With PET-OMAD-S (machine-learned potential), we obtain for Al3MgPd4 [Im-3m, cubic] a bulk modulus K of 141 GPa.
With DFT (r2SCAN), we obtain for Al2Sc4Lu2N [I4/mmm, tetragonal] a bulk modulus K of 80 GPa.
With DFT (PBEsol), we obtain for Sn2AgAuCo [P3m1, trigonal] a bulk modulus K of 109 GPa.
Calculations on CoHf2N2 [I4/mmm, tetragonal] with DFT (PBEsol) yield a bulk modulus K of 267 GPa.
Calculations on Hf2SeS3 [Pm] with PET-OMat-S+D3(BJ) (machine-learned potential) yield a bulk modulus K of 39 GPa.
With PET-MAD-S 1.6 (machine-learned potential), we obtain for Sn3Pt2RhLa3 [P-62m, hexagonal] a bulk modulus K of 86 GPa.
Calculations on BaMgBiH [P4/nmm] with DFT (PBEsol) yield a bulk modulus K of 33 GPa.
Calculations on Ni4Cu3Al [I4/mmm] with SevenNet-0 (machine-learned potential) yield a bulk modulus K of 180 GPa.
With DFT (r2SCAN), we obtain for alpha-PbO2 [Pbcn, orthorhombic] a bulk modulus K of 125 GPa. When PbO2 (Pbcn) is measured, the bulk modulus is 141 GPa (II).
Calculations on AgCuB2C8N8 [F-43m, cubic] with SevenNet-l3i5 (machine-learned potential) yield a bulk modulus K of 49 GPa.
With SevenNet-l3i5 (machine-learned potential), we obtain for Al7Cu2Co5 [P4/mmm, tetragonal] a bulk modulus K of 161 GPa.
With DFT (PBEsol), we obtain for SnSrBa2O [P4/mmm, tetragonal] a bulk modulus K of 43 GPa.
Calculations on SnS2 [Fd-3m, cubic] with DFT (PBEsol) yield a bulk modulus K of 41 GPa. Measurements on SnS2 (berndtite, P-3m1) find a bulk modulus of 29 GPa (single crystal, isothermal, linear P-V fit to 5 GPa, static compression).
Calculations on Co12TiTa3 [Immm, orthorhombic] with PET-OMat-S (machine-learned potential) yield a bulk modulus K of 203 GPa.
With PET-OMat-S (machine-learned potential), we obtain for Hf3Co2Si4 [C2/m, monoclinic] a bulk modulus K of 163 GPa.
With DFT (PBEsol), we obtain for Al3PtY3Si2 [P-62m, hexagonal] a bulk modulus K of 107 GPa.
With DFT (r2SCAN), we obtain for TiHfO4 [I41md, tetragonal] a bulk modulus K of 226 GPa. As measured, TiHfO4 (columbite-type (alpha-PbO2), disordered cations, Pbcn) has a bulk modulus of 147 GPa (ceramic, 300 K, high-pressure x-ray diffraction).
With rVV10, we obtain for MnMg2I4Br2 [C2/m, monoclinic] a bulk modulus K of 20 GPa.
Calculations on Re3Ti5 [Pmm2, orthorhombic] with DFT (r2SCAN) yield a bulk modulus K of 182 GPa.
Calculations on GaCdPd6 [P-6m2, hexagonal] with DFT (PBEsol) yield a bulk modulus K of 176 GPa.
Calculations on Co2PdNi2 [I4/mmm] with DFT (PBEsol) yield a bulk modulus K of 224 GPa.
With DFT (PBEsol), we obtain for Cd2Cs2SPo2 [C2/m, monoclinic] a bulk modulus K of 16 GPa.
With PET-OMat-S (machine-learned potential), we obtain for Nb3ZnMgIn [I4/mmm] a bulk modulus K of 123 GPa.
With PET-OMat-S (machine-learned potential), we obtain for Ca6Sb5P [P31m, trigonal] a bulk modulus K of 38 GPa.